| crystal | space group | system | theory | remark | volume [Å³/atom] | experimental value |
|---|---|---|---|---|---|---|
| AlCuSSe | Cc, No. 9 | P1 ordering, 67% unlike pairs | SevenNet-l3i5+D3(BJ) (machine-learned potential) | - | 20 | - |
| Ga3Nb2 | Cmcm, No. 63 | - | r²SCAN | - | 16 | - |
| rock-salt ScSe | Fm-3m | - | rSCAN | - | 20 | volume = 20.09 Å³/atom (diffraction) |
| Cd3Hg2S3Te2 | I-4m2 | +2.4% uniaxial strain along [001] | SOGGA11 | - | 32 | - |
| AsBiCaO6 | P312, No. 149 | - | r²SCAN | - | 13 | - |
| indium(I) selenide (In2Se) | Fmm2, No. 42 | - | CHGNet 0.3.0 (machine-learned potential) | doubtful: it relaxed to a cell whose proportions differ from the given one's by over 8% | 28 | - |
| P4TaTi3 | C2, No. 5 | pressurized to 8 GPa | PBEsol | - | 14 | - |
| manganese diboride (MnB2) | P6/mmm, No. 191 | uniaxial [0001] strain of +2.4% | LDA | - | 7 | unstrained MnB2 (P6/mmm): volume = 7.92 Å³/atom (diffraction) |
| M'-yttrium tantalate | P2/c, No. 13 | - | HSE06 | - | 12 | volume = 12.22 Å³/atom (diffraction) |
| InPt2 | P63/mmc, No. 194 | -1% equibiaxial strain in (0001) | MS0 | - | 16 | - |
| AlAu5 | P4/mmm, No. 123 | +1.6% equibiaxial strain in (001) | optB88-vdW | - | 18 | - |
| BaBi2Ta2O9 | I4/mmm | - | r²SCAN | - | 14 | volume = 14.09 Å³/atom (diffraction) |
| CoGa4La2Ru3 | P-4m2, No. 115 | - | HSE12s | - | 18 | - |
| C4TaV5 | P4/m, No. 83 | - | PBEsol | - | 10 | - |
| Al2Co3Nb3 | R32, No. 155 | - | MACE-MPA-0 (machine-learned potential) | - | 15 | - |
| Rh2CuNiAl2 | Cmcm | - | PET-OMat-S (machine-learned potential) | - | 16 | - |